PBE+U gives Na₂Mn₂O₃F₂ in C2/m, #12 an a of 12.07 Å, a lattice parameter b of 8.288 Å, a length of lattice vector c of 5.820 Å and an interaxial angle β in the conventional cell of 91.00 °.
PBE gives ZnSO₄ (anhydrous zinc sulfate) in Pnma, #62 an a of 8.702 Å, a lattice parameter b of 6.835 Å, a length of lattice vector c of 4.845 Å, a density of 3.721 g/cm^3 and an average distance from each atom to its closest neighbor of 1.572 Å. When it is measured, a = 8.58, b = 6.73, c = 4.77 Å (diffraction, on the paper's own axes) and the density is 3.883 g/cm³ (zinkosite, 298 K).
PBE predicts that Ba₃MnAg₁₀ in Immm, #71 has an a of 4.847 Å, a lattice parameter b of 9.884 Å and a length of lattice vector c of 14.60 Å.
r²SCAN gives Ta5NbN6 in Cm (at 5 GPa) an a of 10.37 Å, a lattice parameter b of 5.797 Å, a length of lattice vector c of 5.187 Å, a density of 13.30 g/cm^3, an average distance from each atom to its closest neighbor of 2.074 Å and a shortest center-to-vertex distance in the Nb coordination polyhedron of 2.166 Å.
PBE predicts that HfWO5 in Pmn21 has an a of 3.861 Å, a lattice parameter b of 3.947 Å, a length of lattice vector c of 13.35 Å, a density of 7.223 g/cm^3 and an average distance from each atom to its closest neighbor of 1.903 Å.
PBEsol gives HfTi3O8 in C2/m an a of 9.270 Å, a lattice parameter b of 6.028 Å, a length of lattice vector c of 4.654 Å, a density of 5.748 g/cm^3, an average distance from each atom to its closest neighbor of 1.958 Å and an interaxial angle β in the conventional cell of 90.38 °.
PBEsol gives Mg₄VN₄ in P4̄3m, #215 (spins alternating (001) planes) an a of 4.776 Å, a density of 3.112 g/cm^3 and an average distance from each atom to its closest neighbor of 2.043 Å.
PBEsol predicts that CuAl₃ in P4/mmm, #123 has an a of 2.791 Å, a length of lattice vector c of 7.546 Å, a density of 4.083 g/cm^3 and an average distance from each atom to its closest neighbor of 2.640 Å.